Simulation summary

Task: estimate the DFT (PBEsol) result for Ti6ZnSn (space group P-6m2).
Answer: volume per atom 16.6 A^3/atom

Task: estimate the r²SCAN+rVV10 result for the MgRu2Sb (210) surface (space group Fm-3m).
Answer: specific surface energy 2.22 J/m^2

Q: What does r²SCAN+U give for pyrochlore Lu2Mn2O7?
A: The largest local moment is 2.69 μB, the magnetization is 0.59 T and the energy advantage of parallel spin alignment over the best alternative arrangement is 5 meV per magnetic atom.
In the lab, it shows a saturation moment per atom of 0.4727 μB (powder, 5 K, magnetization versus field).

Q: What does r²SCANh give for PbMg15W8O40 (space group Cm)?
A: The net spin moment is 0.00 μB/atom.

Q: What does DD-r²SCANH with spin-orbit coupling give for Mg2GeO4 (space group Pnma)?
A: The bandgap difference (lowest direct − fundamental, DD-r2SCANH) is 0.00 eV.

Q: What does G0W0 with spin-orbit coupling give for Mg3CdSe4 (space group P-43m)?
A: The calculated bandgap energy is 3.67 eV.

Task: estimate the r²SCAN+rVV10, against HSE06's band edges result for a H_i center in ordered Hg0.25Cd0.75S (space group P-43m).
Answer: E_f(H_i⁺, E_F = E_VBM) 0.07 eV

Q: What does DFT (r2SCAN) give for the (113) surface of Au5InSi (space group P4/mmm)?
A: The workfunction is 4.80 eV.

Task: estimate the DFT (r2SCAN) result for ZnTiF6 (space group R-3).
Answer: bulk modulus 20 GPa

Q: What does a hydrogen-like model (on r²SCAN's band mass) give for a Cl_i center in AgHg2GaS4 (space group I-42m) (remark: a hydrogen-like estimate)?
A: The donor ionization energy is 0.01 eV and the depth of the deepest CTL from the closest band edge is 0.01 eV.

Q: What does r²SCAN+rVV10 give for YBiTe3 (space group R-3m)?
A: The shear modulus G is 16 GPa and the E-modulus is 40 GPa.

Q: What does G0W0@r²SCAN, before the exciton give for BaAl(BO3)F2 (space group P-62c)?
A: The calculated fundamental gap from G0W0 without electron–hole interaction is 10.09 eV.

Task: estimate the the study of adsorption in HSE06 (starting from r²SCAN+rVV10's structures) result for the (010) surface of CsI3 (space group Pnma).
Answer: E_ads of CO (HSE06) -0.08 eV

Task: estimate the the study of a defect in HSE06 (with r²SCAN+rVV10's lattice and size correction) result for Si on In's site in InSiTe3 (space group P-31m).
Answer: depth of the defect donor level from the conduction band edge (HSE06 hybrid functional) 0.44 eV, defect acceptor ionization energy E_A − E_V calculated with HSE06 0.69 eV and HSE06 ionization energy of the deepest defect level, measured from the nearer band edge 0.44 eV

Task: estimate the r²SCAN (on a learned potential's structures, which DFT didn't relax again where its forces were small, with any size correction from that potential's own relaxations) result for Sr3Zr2O7 (space group Cmc21).
Answer: migration energy for vacancy-mediated O diffusion along the most favorable pathway 0.56 eV

Task: estimate the r²SCAN+rVV10 result for RaAg2BiSb (space group P4/nmm).
Answer: D_calc 8.98 g/cm^3, energy relative to competing phases -12 meV/atom, cohesive energy 3.18 eV atom⁻¹ and N(E_F) 0.31 per eV per atom

Task: estimate the DFT (r2SCAN) result for the MgIn2S4 (311) surface (space group Fd-3m) (remark: on (311), next to In and S).
Answer: r2SCAN E_act for H2_ads dissociation 0.41 eV, r²SCAN barrier height E_b for dissociative chemisorption of gaseous H2 0.21 eV, energy of dissociatively adsorbed H2 with adjacent fragments, using the r²SCAN functional -0.06 eV and TS energy for H2 bond scission calculated with the r2SCAN meta-GGA 0.21 eV

Q: What does r²SCAN+rVV10 give for PtSnSe (space group P213) (element: Sn)?
A: The span of ¹¹⁹Sn chemical isomer shifts among the tin sites is 0.00 mm/s and the peak separation of the ¹¹⁹Sn quadrupole doublet is 1.90 mm/s.

Q: What does DFT (PBEsol) give for SrNi4Sn2 (space group I4/mcm)?
A: The E_f is -0.34 eV atom⁻¹.

Q: What does DFT (r2SCAN) give for ZnAlSbTe (space group Pmn21)?
A: The net spin moment is 0.00 μB/atom.

Task: estimate the DFT (r2SCAN) result for Sc3SiTe2 (space group I4/mmm).
Answer: calculated bandgap energy 0.00 eV

Task: estimate the r²SCANh result for Cu9Al27As18TeSe17 (space group Pmm2).
Answer: E_f -0.72 eV atom⁻¹

Q: What does hybrid DFT (HSE06) give for ordered Ga0.5Al0.5Sb (space group R3m)?
A: The calculated bandgap energy is 1.00 eV.

Task: estimate the r²SCAN+rVV10 result for K2Pd2Sb (space group R-3m).
Answer: E_f -0.34 eV atom⁻¹

Task: estimate the RPA, on RPBE's structures result for the (10-14) surface of TiVC2 (space group R-3m) (sites: 1).
Answer: RPA adsorption energy of H 0.00 eV

Task: estimate the DFT (PBEsol) result for Nb6RhAu (space group Pm-3).
Answer: net spin moment 0.00 μB/atom

Q: What does r²SCAN+rVV10 give for TlCuHf2Se5 (space group Cmcm)?
A: The bulk modulus is 34 GPa.

Task: estimate the DFT (r2SCAN) result for the Hf3MnN (130) surface (space group Cmcm).
Answer: specific surface energy 1.87 J/m^2

Task: estimate the r²SCAN+rVV10 result for the K2SnBi (110) surface (space group Pbcm).
Answer: specific surface energy 0.35 J/m^2

Task: estimate the r²SCAN+rVV10 result for CrBrCl2 (space group C2/m) (remark: the magnetic order is undecided).
Answer: largest local moment 2.72 μB, magnetization 0.37 T and energy advantage of parallel spin alignment over the best alternative arrangement 0.0 meV per magnetic atom

Q: What does DFT (r2SCAN) give for MnCo4Ga3 (space group Fmm2)?
A: The E_f is -0.19 eV atom⁻¹.

Q: What does DFT (r2SCAN) give for Li2CoSn3O8 (space group R-3m)?
A: The calculated bandgap energy is 1.11 eV.